First-principles data

## ordered Sn₁.₅Si₁.₅N₄ (Pm, no. 6)
DFT-PBEsol results
average volume per atom: 13.2 Å3/atom

## Mg3GaN (Pm-3m)
DFT-PBE results
average volume per atom: 16.2 Å3/atom

## WTaSe₃Te (P3m1, no. 156)
optB86b-vdW results
average volume per atom: 22.5 Å3/atom

## Ti₂Sn₂S₅Te₃ (Pm, no. 6), -1.2% isotropic strain within the (001) plane
PBE+D3(BJ) results
average volume per atom: 23.4 Å3/atom

## ordered Sn₀.₅Ge₀.₄Si₀.₁ (Cm, no. 8), ε_[010] = +2%, uniaxial
PET-OMat-S (machine-learned potential) results
average volume per atom: 29.7 Å3/atom

## Ruddlesden–Popper Gd₂Ti₂O₅S₂
PBE+U results
average volume per atom: 15.4 Å3/atom

## ordered In₀.₅Ga₁.₅O₃ (Cm, no. 8), -2% isotropic strain within the (010) plane
PET-OMat-S (machine-learned potential) results
average volume per atom: 11.6 Å3/atom

## tantalum niobium vanadium oxide TaNb₂VO₁₀ (Pm, no. 6), ε_[010] = +2.4%, uniaxial
DFT-PBE results
average volume per atom: 13.9 Å3/atom

## zinc-blende HgSe
DFT (r2SCAN) results
average volume per atom: 29.7 Å3/atom
expt.: volume = 27.98 Å³/atom (diffraction)

## Fe3C (Pnma), -2.4% biaxial strain in the (001) plane
PET-OMat-S (machine-learned potential) results
average volume per atom: 9.1 Å3/atom
expt.: unstrained Fe3C (Pnma): volume = 9.68 Å³/atom (180 K, diffraction)

## Cu-Ni-Sn compound Cu₅NiSn₂ (Pmm2, no. 25)
DFT (r2SCAN) results
average volume per atom: 13.8 Å3/atom

## heazlewoodite-type Ni₃Se₂
DFT (LDA) results
average volume per atom: 14.1 Å3/atom
expt.: volume = 15.22 Å³/atom (diffraction)

## ordered NiGe₀.₂₅Si₀.₇₅ (R3, no. 146), -1% isotropic strain within the (0001) plane
SevenNet-l3i5 (machine-learned potential) results
average volume per atom: 11.9 Å3/atom

## hafnium zirconium molybdenum silicide HfZrMo₂Si₂ (Pmc2₁, no. 26), +1.6% isotropic strain within the (001) plane
PET-OMat-S (machine-learned potential) results
average volume per atom: 17.1 Å3/atom

## SnGePbSiO₈ (Imm2, no. 44)
DFT-PBEsol results
average volume per atom: 10.8 Å3/atom

## Ba₃Sr₃Ge₂S₂ (P4̄m2, no. 115)
PET-OMat-S (machine-learned potential) results
average volume per atom: 38.9 Å3/atom

## NbMoS₃Se (P3m1, no. 156), P = 1 GPa
GFN1-xTB (tight binding) results
remark: doubtful: it relaxed to a cell whose proportions differ from the given one's by over 8%
average volume per atom: 17.1 Å3/atom

## Li-Rh-In compound Li₂RhIn (F4̄3m, no. 216), P = 5 GPa
DFT (r2SCAN) results
average volume per atom: 14.5 Å3/atom

## WMo3S8 (P-6m2)
GFN1-xTB (tight binding) results
remark: doubtful: it relaxed to a cell whose proportions differ from the given one's by over 8%
average volume per atom: 17.6 Å3/atom

## GaAlNAs (P3m1), -2% biaxial strain in the (0001) plane
PET-OMAD-S (machine-learned potential) results
average volume per atom: 15.6 Å3/atom

## calcium strontium niobium oxide CaSrNb₂O₆ (P4/mmm, no. 123)
MACE-MPA-0 (machine-learned potential) results
average volume per atom: 13.4 Å3/atom

## 1T-SnS₂, +1% isotropic strain within the (0001) plane
r2SCAN+D3(BJ) results
average volume per atom: 23.2 Å3/atom

## magnesium iron phosphide MgFe₆P₄ (P6̄m2, no. 187)
DFT-PBE results
average volume per atom: 11.4 Å3/atom

## SnMoS4 (P-6m2)
PBE+D3(BJ) results
average volume per atom: 19.4 Å3/atom

## lithium copper indium selenide LiCuIn₂Se₄ (I4̄, no. 82), -1.5% isotropic strain within the (001) plane
DFT-PBEsol results
average volume per atom: 24.6 Å3/atom

## cobalt ruthenium oxide Co₂RuO₄ (Imma, no. 74), ε_[010] = +2%, uniaxial
CHGNet 0.3.0 (machine-learned potential) results
average volume per atom: 10.6 Å3/atom

## B1 InN
PBE+D3 results
average volume per atom: 12.8 Å3/atom
expt.: InN (P63mc): volume = 15.39 Å³/atom (diffraction)

## lanthanum aluminum carbide LaAl₃C₃ (P6₃/mmc, no. 194)
DFT-PBEsol results
average volume per atom: 13.3 Å3/atom

## face-centered cubic Pt, -1.2% isotropic strain within the (111) plane
DFT (LDA) results
average volume per atom: 14.7 Å3/atom
expt.: unstrained Pt (Fm-3m): volume = 15.08 Å³/atom (diffraction)

## cubic CdTe, ε_[111] = -1%, uniaxial
bond-order (force field) results
average volume per atom: 33.9 Å3/atom
expt.: unstrained CdTe (F-43m): volume = 34.01 Å³/atom (diffraction)

## tungsten molybdenum silicide W₂MoSi₆ (C222, no. 21), ε_[001] = +0.5%, uniaxial
CHGNet 0.3.0 (machine-learned potential) results
average volume per atom: 13.6 Å3/atom

## RhNi2Ag (P3m1)
AM05 results
average volume per atom: 13.0 Å3/atom